Calculations on Ta3Ti [Cmmm] with PBE yield a unit-cell edge length a of 3.318 Å, a cell length b of 4.653 Å, a c lattice constant of 9.338 Å, a calculated density of 13.61 g/cm^3, an average distance from each atom to its closest neighbor of 2.851 Å and a minimum interatomic distance of 2.849 Å.
With r2SCAN, we obtain for NbW2GeSi5 [Cm] a unit-cell edge length a of 8.605 Å, a cell length b of 3.243 Å and a c lattice constant of 9.786 Å.
With r²SCAN+D3(BJ), we obtain for Sc substituting for Ti in TiSnSSe3 [Pm] (12.5% Sc) a unit-cell edge length a of 6.011 Å, a cell length b of 3.648 Å, a c lattice constant of 6.509 Å, an average bond length at the dopant site (6 nearest neighbors) of 2.667 Å and a relative change in mean atomic volume of 0.311 %.
With PBEsol, we obtain for Li2CdZnP2 [R3m] (under +2% of biaxial strain in the (0001) plane ({111} on the underlying cubic axes)) a unit-cell edge length a of 4.227 Å and a c lattice constant of 20.17 Å.
In experiments on La2Sb (I4/mmm), a = 4.629, c = 18.098 Å (diffraction). Calculations on La2Sb [I4/mmm] with r2SCAN yield a unit-cell edge length a of 4.654 Å and a c lattice constant of 18.30 Å.
Calculations on C substituting for P (site 4 of 6) in In3Ga2AlP6 [Cm] (1 in 18) with PBE yield a unit-cell edge length a of 14.91 Å, a cell length b of 3.990 Å, a c lattice constant of 9.614 Å, an average bond length at the dopant site (4 nearest neighbors) of 2.173 Å and a relative change in mean atomic volume of -2.591 %.
With r2SCAN, we obtain for Al substituting for Si (site 3 of 5) in Sn2Si5Ge7 [Cm] (1 in 15) a unit-cell edge length a of 6.975 Å, a cell length b of 4.025 Å, a c lattice constant of 23.40 Å, an average bond length at the dopant site (4 nearest neighbors) of 2.472 Å and a relative change in mean atomic volume of 0.288 %.
Calculations on Ga substituting for Si (site 2 of 2) in VSiC2 [P3m1] (1 in 8) with r2SCAN yield a unit-cell edge length a of 3.138 Å, a c lattice constant of 10.32 Å, an average bond length at the dopant site (4 nearest neighbors) of 2.013 Å and a relative change in mean atomic volume of 1.036 %.
With PBEsol, we obtain for Mg3MnZn2O6 [P3m1] (remark: not the ground state) a unit-cell edge length a of 3.280 Å and a c lattice constant of 15.53 Å.
Calculations on GeSi3 [Pmm2] (under +1% of biaxial strain in the (100) plane ({110} on the underlying cubic axes)) with PBEsol yield a unit-cell edge length a of 3.873 Å, a cell length b of 3.917 Å and a c lattice constant of 5.534 Å.
With PBEsol, we obtain for substitutional Ag in Pd [Fm-3m] (12.5% Ag) a unit-cell edge length a of 3.898 Å, an average bond length at the dopant site (12 nearest neighbors) of 2.757 Å and a relative change in mean atomic volume of 1.569 %.
Calculations on Cd substituting for Al in LiAlSi [P4/nmm] (12.5% Cd) with r2SCAN yield a unit-cell edge length a of 4.002 Å, a c lattice constant of 6.749 Å, an average bond length at the dopant site (12 nearest neighbors) of 2.877 Å and a relative change in mean atomic volume of 1.370 %.
Calculations on Ti2CN [Pmm2] with PBE yield a unit-cell edge length a of 2.689 Å, a cell length b of 2.978 Å and a c lattice constant of 5.155 Å.
Calculations on Al3GaP4 [Cm] with PBEsol yield a unit-cell edge length a of 14.32 Å, a cell length b of 3.857 Å and a c lattice constant of 6.673 Å.
Calculations on In3GaTe2Se2 [P3m1] with PBE+D3(BJ) yield a unit-cell edge length a of 4.118 Å and a c lattice constant of 17.00 Å.
Measurements on CuInSe2 (I-42d) find a = 5.782, c = 11.619 Å (X-ray powder diffraction at room temperature). With PBEsol, we obtain for chalcopyrite CuInSe2 [I-42d] a unit-cell edge length a of 5.776 Å and a c lattice constant of 11.59 Å.
Calculations on Sb substituting for S (site 2 of 2) in Zr3S2Se4 [R3] (1 in 8) with PBE+D3(BJ) yield a unit-cell edge length a of 6.402 Å, a c lattice constant of 17.91 Å, an average bond length at the dopant site (3 nearest neighbors) of 2.899 Å and a relative change in mean atomic volume of -0.064 %.
Calculations on Mo4SSeTe6 [Pm] with PBE+D3(BJ) yield a unit-cell edge length a of 6.209 Å, a cell length b of 3.391 Å, a c lattice constant of 13.09 Å, a calculated density of 7.618 g/cm^3, an average distance from each atom to its closest neighbor of 2.620 Å and a β (conventional cell) of 94.23 deg.
Calculations on I substituting for Te in MgCdTe2 [P-4m2] (1 in 16) with PBEsol yield a unit-cell edge length a of 4.620 Å, a c lattice constant of 6.463 Å, an average bond length at the dopant site (4 nearest neighbors) of 3.030 Å and a relative change in mean atomic volume of 2.074 %.
With PBE, we obtain for Bi substituting for Se (site 2 of 2) in Cd5S3Se2 [Cm] (25% Bi) a unit-cell edge length a of 14.32 Å, a cell length b of 4.208 Å, a c lattice constant of 10.64 Å, an average bond length at the dopant site (4 nearest neighbors) of 2.863 Å and a relative change in mean atomic volume of 2.677 %.
Experiment gives Ti2C (Fd-3m) a = 8.6 Å (ordered carbon vacancies, 33 at.% C). With PBEsol, we obtain for cubic Ti2C a unit-cell edge length a of 8.550 Å, a calculated density of 4.580 g/cm^3, an average distance from each atom to its closest neighbor of 2.089 Å and a minimum interatomic distance of 2.089 Å.
With PBEsol, we obtain for InGa2P3 [I-4m2] a unit-cell edge length a of 3.938 Å and a c lattice constant of 16.83 Å.
Experimentally, Ag3Sn (Pmmn) has a = 4.78, b = 5.968, c = 5.184 Å (diffraction, on the paper's own axes) and a density of 9.83 g/cm³ (aged filings). Calculations on ε-Ag3Sn [Pmmn] with PBEsol yield a unit-cell edge length a of 4.769 Å, a cell length b of 5.917 Å, a c lattice constant of 5.148 Å, a calculated density of 10.11 g/cm^3, an average distance from each atom to its closest neighbor of 2.920 Å and a minimum interatomic distance of 2.915 Å.
Calculations on TiTaCN [R3m] with r2SCAN yield a unit-cell edge length a of 3.082 Å and a c lattice constant of 15.17 Å.